| Compound | Space group | System | Method | Mean atomic volume [Å^3/atom] | expt. |
|---|---|---|---|---|---|
| indium(III) selenide | #8 | - | r2SCAN+rVV10 | 27.5 | In2Se3 (R-3m): volume 27.85 Å³/atom (diffraction) |
| In₃AsSe₆ | #2 | non-spin-polarized | r2SCAN+rVV10 | 25.7 | - |
| Li₂Ni₃FeSc₂O₈ | #5 | - | r2SCAN+U | 9.5 | - |
| ordered Ba₀.₅Sr₀.₅SnS₂ | #7 | - | r2SCANh | 28.1 | - |
| MnFe₆Ge₆ | #191 | - | r2SCAN | 13.6 | - |
| La3YO5Te | P3m1 | - | r2SCAN | 18.5 | - |
| RbZn₂VMoO₈ | #14 | - | r2SCAN+U | 18.2 | - |
| Hf₃TeSe₅ | #157 | - | r2SCAN+rVV10 | 26.4 | - |